Calculated properties

HSE06@PBE run on InPS4 (space group I-4), +1.5% biaxial strain in the (100) plane finished: computed minimum direct energy gap = 3.495 eV; vs measured: unstrained InPS4 (I-4): band gap = 3.44 eV
GGA-PBEsol run on O4 Si1 Ti1 (space group P2), -1.5% biaxial strain in the (001) plane finished: a = 5.728 Å, unit-cell edge length b = 5.249 Å, lattice parameter c = 9.266 Å, density = 2.503 g/cm3, mean nearest-neighbour (NN) spacing = 1.677 Å, shortest O nearest-neighbour distance = 1.626 Å
r²SCAN run on Ba2 O6 Ti1 Zr1 (space group Fm-3m) finished: density = 6.150 g/cm3, mean nearest-neighbour (NN) spacing = 2.183 Å, a = 8.196 Å, mean bond length between the Ba site and its 12 nearest neighbours = 2.898 Å
PBE+D3(BJ) run on As2 Se1 Te2 (space group R-3m) finished: Voigt–Reuss–Hill shear modulus = 29.94 GPa, E_Hill = 73.32 GPa, relative total energy (C2/m phase taken as zero) = -73.74 meV atom⁻¹, Poisson's ratio (Voigt–Reuss–Hill average) = 0.224
HSE run on F4 Mg1 Mn1 (space group Cmmm), on the lattice of MgCoF4 finished: magnetic moment per atom = 0.83 μB/atom
PBE+rVV10L run on Fe1 V1 (space group Cmmm), on the lattice of MoFe finished: magnetic moment per atom = 0.00 μB/atom; vs measured: unstrained Fe1 V1 (CuZn type, Pm-3m): saturation moment per atom = 0.49 μB (0 K, ordered state)
r²SCAN run on Fe1 Mn1 (space group P-6m2) (remark: without LO-TO splitting) finished: highest-frequency Γ mode without LO–TO splitting = 253 1/cm
GW (G0W0 from PBE) run on Ga1 In1 N2 (space group Cm), +5.4% shear strain between [100] and [010] finished: computed E_gap = 0.93 eV; vs measured: In0.5Ga0.5N (alloy, wurtzite, P63mc): band gap = 1.75 eV (film, 295 K, optical absorption)
vdW-DF-C09 run on Ga1 N4 Sr2 Ta1 (space group P4mm) finished: computed minimum direct energy gap = 0.969 eV
rev-vdW-DF2 run on CuSn3O4 (space group Fmm2) finished: a = 7.637 Å, unit-cell edge length b = 7.657 Å, lattice parameter c = 9.547 Å, density = 5.755 g/cm3, mean nearest-neighbour (NN) spacing = 2.060 Å
r²SCAN run on Nb1 O8 Zr3 (space group I4/mmm), at 4.5 GPa finished: a = 5.035 Å, lattice parameter c = 10.06 Å, density = 6.436 g/cm3, mean nearest-neighbour (NN) spacing = 2.167 Å, shortest O nearest-neighbour distance = 2.161 Å, distance from O to its farthest first-shell neighbor = 2.187 Å
GGA-PBEsol run on Al2 Ga3 In1 N6 (space group Cm) finished: shortest In nearest-neighbour distance = 2.083 Å, distance from In to its farthest first-shell neighbor = 2.131 Å